| formula | symmetry | case | method | remark | result | experiment |
|---|---|---|---|---|---|---|
| PtCo₂Ru₂Si₁₀ | #160 | - | MACE-MPA-0 (machine-learned potential) | - | second-order elastic constant C44 32.00 GPa; Poisson's ratio (Voigt–Reuss–Hill average) 0.443; longitudinal wave velocity of the polycrystalline aggregate 5.557 km s⁻¹; transverse sound velocity vt of the polycrystalline aggregate 1.782 km s⁻¹; θD from elastic constants 247.5 K | - |
| FeCo3PtNi3 | P-4m2 | -0.8% uniaxial strain along [001] | MACE-MPA-0 (machine-learned potential) | - | strain energy 0.427 meV per atom; uniaxial stress σ (positive in tension) -1.430 GPa | - |
| K3SI | R3 | - | PET-MAD-S 1.6 (machine-learned potential) | - | Hill shear modulus 6.03 GPa; Hill Young's modulus EH 15.60 GPa; second-order elastic constant C11 20.13 GPa; second-order elastic constant C12 8.91 GPa; second-order elastic constant C13 9.64 GPa; second-order elastic constant C33 16.41 GPa | - |
| EuS (europium sulphide) | #225 | - | PBE | - | net magnetic moment μ 3.50 μB/atom | saturation moment per atom 3.44 μB (NaCl type, 0 K) |
| FeCoB | Ima2 | -1.5% biaxial strain in the (001) plane | LDA | - | lattice constant a 4.047 angstrom; lattice parameter b 4.847 angstrom; c 4.986 angstrom; calculated density 8.530 g/cm³; ⟨dNN⟩ 2.072 angstrom; smallest first-neighbour distance of cobalt 2.095 angstrom | - |
| TaAs | F-43m | - | PBE | doubtful: it includes the strain energy of another functional's geometry | relative energy E_rel (reference: I41md structure) 1056 meV per atom | - |
| Ga5AlAs6 | R3 | - | HSE06@PBE | - | theoretical E_gap 1.35 eV | - |
| ordered Si₀.₅Ge₀.₅ | #156 | at 2 GPa | GW (G0W0@PBE) | - | theoretical E_gap 0.84 eV | Si0.5Ge0.5 (alloy, amorphous): optical gap 1.43 eV (film, hydrogenated a-Si,Ge:H, about 50 at.% Ge, magnetron sputtered, Tauc plot) |
| GaIn₂As₃ | #44 | - | PBEsol | - | E_f -0.23 eV atom⁻¹ | - |
| Cr₂PCl | #115 | - | SevenNet-0 (machine-learned potential) | doubtful: the cell is unstable against strain in DFT | second-order elastic constant C11 59.85 GPa; second-order elastic constant C12 61.22 GPa; second-order elastic constant C13 65.59 GPa; second-order elastic constant C33 191.2 GPa; second-order elastic constant C44 2.89 GPa | - |
| zinc-blende cadmium monosulfide | #216 | - | PBE+D3 | - | E_f -0.73 eV atom⁻¹ | formation enthalpy -148 kJ/mol (give or take 0.022, at 298 K, by oxide melt solution calorimetry) |
| Mg₂PBr | #160 | - | r2SCAN+rVV10 | doubtful | directional harmonic mean hole mass ⟨1/mh*⟩⁻¹ 0.467 m_0 | - |
| SnO (tin(II) oxide) | - | 2D form | PW91 | - | electron affinity (EA) 3.03 eV | - |
| ordered CdS₀.₂₅Se₀.₅Te₀.₂₅ | #25 | -2% uniaxial strain along [010] | Stillinger-Weber (force field) | - | average volume per atom 28.1 Å³ per atom | - |
| MgSn3Zn2O6 | P4mm | - | rev-vdW-DF2 | - | E_f -1.51 eV atom⁻¹ | - |
| LiCrO2 | C2/m | - | HSE06 | - | theoretical E_gap 4.72 eV | - |
| Ti₂ZrN₃ | #15 | - | PET-OMat-S (machine-learned potential) | - | K0 245 GPa | - |
| VSnS4 | P2/m | - | PBE+D3(BJ) | not the ground state | mean distance d_avg of the 3 nearest atoms from the S site 2.478 angstrom | - |
| Al₃CoPtIr | #99 | - | MACE-MPA-0 (machine-learned potential) | doubtful: it relaxed to a cell whose proportions differ from the given one's by over 8% | Hill shear modulus 66.49 GPa; Hill Young's modulus EH 180.9 GPa; second-order elastic constant C11 287.0 GPa; second-order elastic constant C12 166.0 GPa; second-order elastic constant C13 200.8 GPa; second-order elastic constant C33 237.8 GPa | - |
| NbMoN₂ | #123 | - | PBEsol | - | N(E) within ~0.2 eV of EF 0.602 states/eV per atom; average Fermi velocity 5.715 10⁵ m/s | - |
| HfIn₂SiO₇ | #8 | - | LDA | doubtful: it includes the strain energy of another functional's geometry | E_f -2.71 eV atom⁻¹ | - |
| NbSe2 | - | sheet | PBEsol | - | electron work function 4.96 eV | - |
| ordered Al₀.₅Ga₀.₅N | #156 | - | PBEsol | - | θD from elastic constants 725.9 K | - |
| ordered Ge₀.₇Si₀.₃ | #160 | +1% biaxial strain in the (11-20) plane, other dimensions held | PBE | - | ⟨dNN⟩ 2.445 angstrom; smallest first-neighbour distance of germanium 2.446 angstrom; first-shell Ge bond distance (max.) 2.515 angstrom | - |